DFT results

compound & space group & system & method & remark & calculated VBM–CBM gap [eV] & experiment \\
\hline
antifluorite Na$_2$Se & #225 & - & MS2 & - & 2.66 & - \\
ZnSe & - & - & B3LYP & - & 2.34 & band gap = 2.82 eV (zincblende, 0 K) \\
SnTl$_2$S$_3$ & #12 & geometry from r2SCAN plus rVV10 nonlocal correlation & PBE0 & - & 2.04 & band gap = 1.44 eV (indirect) \\
spessartine (Al$_2$Mn$_3$Si$_3$O$_{12}$) & - & - & r2SCAN0 & - & 6.82 & - \\
CoSb$_3$ skutterudite & - & geometry optimized with r2SCAN & CAM-B3LYP & - & 2.67 & band gap = 0.23 eV (skutterudite) \\
AuRbCl$_4$ & #15 & geometry from r2SCAN plus rVV10 nonlocal correlation & G0W0 from r2SCAN & - & 4.31 & optical gap = 2.37 eV (layered ABX4 type, monoclinic, powder absorption spectroscopy) \\
GaYBa$_2$Te$_5$ & #36 & geometry from r2SCAN plus rVV10 nonlocal correlation & G0W0 from r2SCAN & - & 1.48 & band gap = 1.08 eV (powder, diffuse reflectance) \\
rutile (TiO$_2$) & - & - & B3LYP & - & 3.66 & band gap = 3.02 eV (rutile) \\
NaNO$_2$ & #44 & - & vdW-DF3-opt2 & - & 2.40 & optical gap = 3.22 eV (77 K, optical absorption onset) \\
orthorhombic GaLaO$_3$ & #62 & geometry optimized with r2SCAN & evGW0 & - & 6.11 & band gap = 4.4 eV (orthorhombic perovskite) \\
tetragonal PtS & - & - & r2SCAN0 & - & 2.58 & optical gap = 0.8 eV (300 K, direct) \\
chalcopyrite CuGaS2 & I-42d & on the r2SCAN structure & HSE06 & - & 2.14 & band gap = 2.5 eV (10 K, free-exciton photoluminescence) \\
GdNO$_5$H$_2$ & #4 & geometry from r2SCAN plus rVV10 nonlocal correlation & HISS & - & 6.41 & - \\
Na3Sn2ClF6 & R-3c & - & B3LYP & - & 4.88 & optical gap = 3.88 eV (UV-vis-NIR diffuse reflectance edge) \\
Ga$_3$CuK$_2$Se$_6$ & #15 & geometry from r2SCAN plus rVV10 nonlocal correlation & HISS & - & 2.85 & - \\
CaC$_2$ & #139 & - & r2SCAN0 & - & 3.60 & - \\
CoBr2 & P-3m1 & on the r2SCAN+U+rVV10 structure & G0W0 from r2SCAN & - & 2.91 & CoBr2 (P-3m1): band gap = 3.0 eV (film, 1 layer, scanning tunnelling spectroscopy) \\
triclinic TlSbS$_2$ & - & - & PBE0 & - & 2.81 & band gap = 1.56 eV (300 K, indirect, reflectivity) \\
Ba$_5$B$_3$O$_9$F & #62 & geometry optimized with r2SCAN & B3LYP & - & 6.04 & optical gap = 5.42 eV (orthorhombic, Sr5(BO3)3F type, single crystal, 80 K, optical absorption) \\
beta-Ga$_2$O$_3$ & #12 & geometry optimized with r2SCAN & LC-ωPBE & - & 9.76 & band gap = 4.8 eV \\
scheelite WSrO$_4$ & - & geometry optimized with r2SCAN & HSE06 & - & 6.07 & - \\
SnBaS$_2$ & #14 & - & RPBE & it relaxed far from the starting structure & 1.69 & band gap = 2.4 eV (monoclinic) \\
WCl4 & C2/m & - & r2SCAN+D3 & - & 0.39 & - \\
Tl2Hg3Te4 & C2/c & on the r2SCAN+rVV10 structure & HISS & - & 1.57 & optical gap = 0.9 eV (at an unstated temperature) \\